First-principles data

At the DFT (PBE) level, MgZnSSe (space group R3m) shows a volume of 23.4 Å³ per atom.
According to rev-vdW-DF2, tungsten trisulfide (space group P4/ncc, no. 130) has a formation energy of -0.41 eV per atom.
At the DFT (PBEsol) level, a (100)-oriented surface of Co3Cu (space group I4/mmm, no. 139) (5.2 Å film) shows a mean distance to the nearest neighbour of 2.428 Å, a distance between the film's outermost nuclei of 3.527 Å and a shortest distance between two atoms of 2.403 Å.
At the r²SCAN+D4 level, a (110)-oriented surface of gallium antimonide (4.4 Å film) shows a surface energy of 0.55 J/m².
At the optB88-vdW level, a (0001)-oriented surface of α-rhodium(III) oxide (4.6 Å film) shows an electron affinity of 5.10 eV.
In the lab, bulk LaNi2P2 (I4/mmm) shows a band gap of 0 eV (metallic, no gap). According to DFT (r2SCAN), a (100)-oriented surface of LaNi2P2 (space group I4/mmm, no. 139) (6.0 Å film) has a theoretical band gap of 0.00 eV.
According to PBE+D3(BJ), a (100)-oriented surface of Na2Au3 (space group Immm, no. 71) (4.8 Å film) (remark: doubtful: it includes the strain energy of another functional's geometry) has a surface energy of 0.94 J/m².
According to DFT (r2SCAN), the N_O defect (site 6 of 9) in rhombohedral tricalcium silicate (1 in 15) has a net spin moment of the cell of 1 μB and a largest spin moment on one atom of 0.515 μB.
According to SevenNet-0 (machine-learned potential), the Ga_Si defect in HfNi2Si2 (space group I4/mmm, no. 139) (1 in 10) has a substitution energy of 0.94 eV.
At the SevenNet-0 (machine-learned potential) level, a neutral O interstitial in Sr2HfZrO6 (space group C2/m) (30-atom cell, from the pure elements) shows a formation energy of 0.97 eV.
According to DFT (PBEsol), NiAg3Al6 (space group P-3m1, no. 164) has a volume of 16.4 Å³ per atom.
At the DFT (PBE) level, HfZrN2 (space group P-3m1) shows a density of states within about 0.4 eV of the Fermi level of 0.247 states/eV per atom.
At the DFT (PBEsol) level, Hf4Ti2C3N3 (space group C2/m, no. 12) shows a lattice constant a of 10.48 Å, a lattice constant b of 3.163 Å, a lattice constant c of 8.937 Å and a β of the conventional cell of 115.6 °.
According to hybrid DFT (HSE06), a (11-20)-oriented surface of lithium niobite (LiNbO2) (4.3 Å film) has an electron affinity of 2.60 eV.
According to DFT (PBE), a film, in (001) orientation, of Ta2NbSi6 (about 13 Å thick ({0001} on the underlying hexagonal axes), with W for the outermost Ta) has a density of states within about 0.2 eV of the Fermi level of 0.472 states/eV per atom.
At the DFT (LDA) level, Ta2MoCN2 (space group Pm, no. 6) shows a density of states within about 0.4 eV of the Fermi level of 0.206 states/eV per atom.
At the HSE06@PBE level, a neutral Ag vacancy in LaAgF4 (space group R-3m) (24-atom cell) shows a theoretical widest gap near the Fermi level of 4.062 eV and a theoretical gap between filled and empty levels of 0.147 eV.
At the DFT (PBE) level, the V_Ni (q = 0) defect in dinickel silicide (space group Fm-3m, no. 225) (24-atom cell) shows a mean outward shift of the defect site's first shell of neighbours of -0.080 Å and a largest shift of a host atom of 0.080 Å.
According to PET-OMAD-S (machine-learned potential), gallane (space group Fd-3m, no. 227) has a formation energy of 0.20 eV per atom.
According to DFT (PBE), a neutral Se-on-Pb antisite (next to 6 S) in Pb2CdS2Se (space group P3m1) (24-atom cell, from the pure elements) (remark: doubtful: it includes the strain energy of another functional's geometry) has a formation energy of 2.11 eV.
At the PET-OMAD-S (machine-learned potential) level, Hf3Zr3SiC2N3 (space group Cm) (remark: without LO-TO splitting) shows a highest zone-center phonon of 577 cm⁻¹.
According to DFT (PBE), GaB4P5 (space group Cm) has a theoretical widest gap near the Fermi level of 0.600 eV and a theoretical gap between filled and empty levels of 0.600 eV.
According to PET-OMat-S (machine-learned potential), IrPdGe2 (space group Pmc21, no. 26) has a bulk modulus of 147 GPa.
When Na2ZnSe2 (Ibam) is measured, the band gap is 2.9 eV (powder, diffuse reflectance). At the DFT (PBE) level, Na2ZnSe2 (space group Ibam, no. 72) shows a theoretical widest gap near the Fermi level of 1.817 eV and a theoretical gap between filled and empty levels of 1.817 eV.